Calculated properties

Compound & Space group & measured & Method & Result \\
\hline
TaMnCuO₆ & P4₂nm, No. 102 & - & r2SCAN+U & E(VB) − E(VB−1) in the spin channel of the valence-band maximum 0.32 eV \\
Au₂Pd₈Se & Imm2, No. 44 & - & DFT (r2SCAN) & EFG Vzz (Se) 3.22 ×10²¹ V/m²; asymmetry parameter of the electric field gradient at Se 0.57 \\
Na₄OAt₂ & I4/mmm, No. 139 & - & DFT (r2SCAN) & Eg (r2SCAN, no SOC) 2.41 eV \\
Mn₁₂Hf & C2, No. 5 & - & DFT (r2SCAN) & product of resistivity and electron mean free path along the least favourable axis 65.3 ×10⁻¹⁶ Ω m² \\
YNa₂F₆ & P6̄2m, No. 189 & - & hybrid DFT (HSE06) & calculated Eg (one spin channel) 10.37 eV \\
Rh₄Zr₃Si₄ & Immm, No. 71 & - & DFT (r2SCAN) & 450 nm reflectance 50 %; 550 nm reflectance 52 %; 633 nm reflectance 52 %; 650 nm reflectance 52 % \\
Sn₈In₃Sr₃ & Immm, No. 71 & - & DFT (r2SCAN) & hyperbolic window width 0.00 eV; interband ε2 averaged over 800–2500 nm 57 \\
Na2Ba6Mn2Ru2O17 & P63/mmc & volume 15.00 Å³/atom (diffraction) & r2SCAN+U & cell volume per atom 15 Å³ per atom \\
Zn₇Pt₄La₃ & C2/m, No. 12 & - & DFT (r2SCAN) & La-5d N(EF) per eV per La atom 0.88; La-4f N(EF) per eV per La atom 0.12; Pt-5d N(EF) per eV per Pt atom 0.18; Zn-3d N(EF) per eV per Zn atom 0.008 \\
Pt₂BaSbAs & P2₁/m, No. 11 & - & DFT (r2SCAN) & 5p-projected electron count per Ba site in the occupied bands 6.0; normalized first moment of the occupied Ba 5p projected density of states about EF -13.35 eV; 5d-projected electron count per Pt site in the occupied bands 9.1; normalized first moment of the occupied Pt 5d projected density of states about EF -3.46 eV; 5s-projected electron count per Sb site in the occupied bands 1.7; normalized first moment of the occupied Sb 5s projected density of states about EF -9.90 eV \\
GaRh₂La₂ & Cmce, No. 64 & - & DFT (r2SCAN) & B0 84 GPa \\
murdochite-type MnNi₆O₈ & Fm3̄m, No. 225 & - & r2SCAN+U & 3d-projected electron count per Ni site in the occupied bands 8.2; occupied Ni 3d band center relative to the valence band maximum -2.50 eV; 3d-projected electron count per Mn site in the occupied bands 4.8; occupied Mn 3d band center relative to the valence band maximum -3.94 eV; 2p-projected electron count per O site in the occupied bands 5.2; occupied O 2p band center relative to the valence band maximum -3.10 eV \\
C₅H₄N₂O₅Pb & P2₁/c, No. 14 & - & r2SCAN + spin-orbit coupling & valence-band spin splitting Δv 0.00 meV; α (VB spin splitting) 0.00 eV Å; magnitude of the conduction-band spin splitting 0.00 meV; spin-splitting coefficient α for conduction electrons 0.00 eV Å \\
NiHf₆Si₂ & P6̄2m, No. 189 & - & DFT (r2SCAN) & Hf–Ni nearest-neighbor distance 2.56 Å; Hf–Si nearest-neighbor distance 2.83 Å \\
Ti3Ni5P4 & Pm & - & DFT (r2SCAN) & 3d-projected electron count per Ti site in the occupied bands 3.1; normalized first moment of the occupied Ti 3d projected density of states about EF -2.68 eV; 3d-projected electron count per Ni site in the occupied bands 8.8; normalized first moment of the occupied Ni 3d projected density of states about EF -2.65 eV; 3p-projected electron count per P site in the occupied bands 3.9; normalized first moment of the occupied P 3p projected density of states about EF -5.44 eV \\
CdMg₅O₆ & C2/m, No. 12 & - & DFT (r2SCAN) & Eg (r2SCAN, no SOC) 3.66 eV \\